Q: What does PBE give for Pt3Cu (space group Pmmm) (-1.2% uniaxial strain along [001])?
A: The cell parameter a is 2.768 Å, the b is 3.934 Å, the lattice parameter c is 5.417 Å, the mass density is 18.26 g/cm3, the mean nearest-neighbour (NN) spacing is 2.681 Å and the shortest Pt–X distance (X in the first shell) is 2.653 Å.

Task: estimate the PBE result for Cs4PbSnSe6 (space group Cm) (+2% biaxial strain in the (001) plane).
Answer: cell parameter a 15.62 Å, b 7.806 Å, lattice parameter c 10.91 Å, mass density 4.124 g/cm3, mean nearest-neighbour (NN) spacing 2.949 Å and shortest Cs–X distance (X in the first shell) 3.665 Å

Task: estimate the PET-MAD-S 1.6 (machine-learned potential) result for ZrSiC2 (space group P3m1).
Answer: lowest Γ-point phonon frequency excluding acoustic modes (imaginary reported as negative) 78.49 cm-1

Q: What does r²SCAN give for MgCd2Hg3Se6 (space group P3m1)?
A: The mass density is 6.360 g/cm3, the mean nearest-neighbour (NN) spacing is 2.645 Å, the cell parameter a is 4.343 Å, the lattice parameter c is 21.18 Å and the mean distance d_avg of the 4 nearest atoms from the Se site is 2.656 Å.

Q: What does r²SCAN give for BaSrVO4 (space group Pna21)?
A: The highest spin magnetic moment among all atomic sites is 0.910 Bohr magnetons.

Task: estimate the AM05 result for CaZn2Si2 (space group P4/nmm).
Answer: V/N 17.5 Å^3/atom

Q: What does PET-OMAD-S (machine-learned potential) give for BiSbSeTe2 (space group Imm2)?
A: The formation enthalpy is -0.08 eV atom⁻¹.

Q: What does PBE give for NaAgCl2 (space group P3m1)?
A: The effective mass of electrons is 0.40 m_0.

Task: estimate the r²SCAN result for PZT 50/50 (Pb2ZrTiO6) (space group R3m).
Answer: calculated band gap 2.94 eV

Q: What does PBE give for ST12 carbon?
A: The mass density is 3.548 g/cm3, the mean nearest-neighbour (NN) spacing is 1.571 Å, the cell parameter a is 3.799 Å, the lattice parameter c is 4.675 Å and the shortest interatomic distance involving C is 1.571 Å.
Measurements on C (lonsdaleite, P63/mmc) find a density of 3.51 g/cm³.

Task: estimate the PBE result for HfV5CN5 (space group P3m1) (keeping the HfMo5CN5 lattice).
Answer: mean nearest-neighbour (NN) spacing 2.163 Å and mean distance d_avg of the 6 nearest atoms from the V site 2.171 Å

Task: estimate the PET-MAD-S 1.6+D3(BJ) (machine-learned potential) result for niobium phosphide (NbP) (space group I41md) (remark: without LO-TO splitting).
Answer: ω_max(Γ) 372 cm-1
In the lab, it shows a highest zone-centre phonon of 391 cm⁻¹ (single crystal, Raman at room temperature).

Task: estimate the PBEsol result for an atomically thin sheet of SnMoS4.
Answer: mean nearest-neighbour (NN) spacing 2.437 Å, thickness excluding van der Waals radii 3.118 Å, cell parameter a 3.282 Å, b 6.233 Å and mean distance d_avg of the 6 nearest atoms from the Sn site 2.645 Å

Task: estimate the CHGNet 0.3.0 (machine-learned potential) result for Hf3N2 (space group R3m) (under biaxial strain of +0.8% in the (10-10) plane).
Answer: strain-induced change in total energy 1.151 meV per atom and mean in-plane stress (negative in compression) 1.671 GPa

Task: estimate the PBE result for PbGe3 (space group P3m1) (remark: doubtful: it includes the strain energy of another functional's geometry).
Answer: formation enthalpy 0.21 eV atom⁻¹

Q: What does PBE give for D03 Fe3Ga (space group Fm-3m)?
A: The V/N is 11.9 Å^3/atom.
Experimentally, Fe3Ga (Pm-3m) has a volume of 12.45 Å³/atom (diffraction).

Q: What does PBEsol give for In3AlP3As (space group Aem2) (uniaxial [010] strain of +1%)?
A: The cell parameter a is 8.239 Å, the b is 8.302 Å, the lattice parameter c is 11.55 Å, the mass density is 4.535 g/cm3, the mean nearest-neighbour (NN) spacing is 2.452 Å and the shortest In–X distance (X in the first shell) is 2.541 Å.

Q: What does MACE-MPA-0 (machine-learned potential) give for TaSbS5 (space group I4mm)?
A: The V/N is 35.5 Å^3/atom.

Q: What does MACE-MPA-0 (machine-learned potential) give for PtCoGeSi (space group Pmc21)?
A: The VRH shear modulus G is 75.58 GPa and the isotropic Young's modulus in the Voigt–Reuss–Hill (VRH) scheme is 198.2 GPa.

Q: What does PBE give for GaYN2 (space group P3m1)?
A: The c33 is 169.4 GPa, the c44 is 32.77 GPa, the Poisson's ratio (Hill) is 0.355, the polycrystalline P-wave velocity is 5.783 km/s, the transverse acoustic velocity v_T in polycrystalline form is 2.744 km/s and the Debye temperature from elastic constants is 370.5 K.

Task: estimate the PBEsol result for Ge3Bi2Se3Te3 (space group C2/m).
Answer: formation enthalpy -0.16 eV atom⁻¹

Q: What does SevenNet-0 (machine-learned potential) give for an atomically thin sheet of SnMoTe4 (remark: without LO-TO splitting)?
A: The ω_max(Γ) is 171 cm-1.

Task: estimate the HSE06 result for GeTiO4 (space group F-43m).
Answer: calculated band gap 5.98 eV

Q: What does PBEsol give for an atomically thin sheet of Pb2SSe?
A: The ionisation energy is 4.29 eV.

Q: What does PBE give for CoAl7 (space group Pmmm) (under biaxial strain of +1.5% in the (001) plane, other dimensions fixed)?
A: The mean density of states in a window of roughly ±0.2 eV centred on E_F is 0.383 states/eV per atom, the strain-induced change in total energy is 4.773 meV per atom and the mean in-plane stress (negative in compression) is 3.301 GPa.

Q: What does LDA give for SnGeSi (space group C2/m) (under biaxial strain of +0.5% in the (001) plane)?
A: The V/N is 24.4 Å^3/atom.

Task: estimate the HSE06@PBE result for Mo4Te3S5 (space group Cm) (under biaxial strain of -0.5% in the (100) plane).
Answer: calculated band gap 0.95 eV

Q: What does HSE06@PBE give for α-lithium aluminate (space group R-3m) (uniaxial [0001] strain of -1.5%)?
A: The calculated band gap is 8.06 eV.

Q: What does PBE give for CaY6Li (space group P-6m2)?
A: The V/N is 32.3 Å^3/atom.

Task: estimate the PBE result for K2NbBiO6 (space group Fm-3m) (remark: doubtful).
Answer: hole effective mass (harmonic mean over directions) 1.449 m_0

Q: What does PBEsol give for CsCl-type ScAl (remark: without LO-TO splitting)?
A: The ω_max(Γ) is 290 cm-1.

Task: estimate the PBE result for ReAl6 (space group Cmcm) (uniaxial [100] strain of +2.4%).
Answer: longest Re bond length in the first coordination shell 2.725 Å